DFT results

orthorhombic BaLu₂Se₄ (Pnma); HSE06 hybrid DFT; calculated band gap 2.08 eV
triclinic N₂S₄O₂ (P1̄); evGW0; calculated band gap 4.40 eV
tetragonal K₉Sb₃H₅F (P4mm); HSE06 hybrid DFT; calculated band gap 1.94 eV
trigonal Cs₁₂HfSiTe₂F₁₆ (P3̄m1); HSE06 hybrid DFT; calculated band gap 3.13 eV
tetragonal K₂HgGeS₄ (I4̄2m); HSE06 hybrid DFT; calculated band gap 3.20 eV
Ga2Al2SiSb2Te (C2); r²SCAN+rVV10; calculated band gap 1.08 eV
Bi2S3 (P-3c1); HSE06 hybrid DFT; calculated band gap 1.41 eV [experimental value: Bi2S3 (Pnma): band gap = 1.3 eV (direct)]
tetragonal Ta₅SeS (I4mm); r²SCAN+rVV10; calculated band gap 0.00 eV
Cu12Zn6SnSi5Te12S12 (C2); r²SCANh; calculated band gap 1.53 eV
In5As4P (Cm); HSE06 hybrid DFT; calculated band gap 0.53 eV
KCu3S2 (C2/m); DD-r²SCANH with spin-orbit coupling; calculated band gap 1.69 eV [experimental value: band gap = 1.46 eV (powder, UV-vis absorption)]
trigonal AlSiAs (P3m1); HSE06 hybrid DFT; calculated band gap 0.09 eV
Bi13O20 (P23); HSE06 hybrid DFT; calculated band gap 1.63 eV
orthorhombic Sc₃CoSb₂ (Pnma); r2SCAN meta-GGA; calculated band gap 0.00 eV
orthorhombic LaInN₂ (Pnma); HSE06 hybrid DFT; calculated band gap 1.66 eV
Sr16Sn7PoO32 (P2/m); r²SCANh; calculated band gap 3.22 eV
InSbO2F4 (P21/c); HSE06 hybrid DFT; calculated band gap 3.12 eV
KNa5As2 (Immm); HSE06 with spin-orbit coupling; calculated band gap 0.28 eV
monoclinic Cs₂SnTe₃ (C2/m); HSE06 hybrid DFT; calculated band gap 1.68 eV
orthorhombic ordered W₀.₆Mo₀.₄O₃ (Pnma); HSE06 hybrid DFT; calculated band gap 2.74 eV
tetragonal SrCaBe(SO₄)F₄ (I4̄m2); HSE06 hybrid DFT; calculated band gap 8.26 eV
monoclinic NiHf₃₁O₆₄ (Cm); r2SCAN meta-GGA; calculated band gap 1.45 eV
orthorhombic LuSeCl (Pmmn); DD-RSH-CAM with spin-orbit coupling; calculated band gap 3.82 eV
orthorhombic CaGa₂O₄ (Cmcm); G0W0 with spin-orbit coupling; calculated band gap 4.97 eV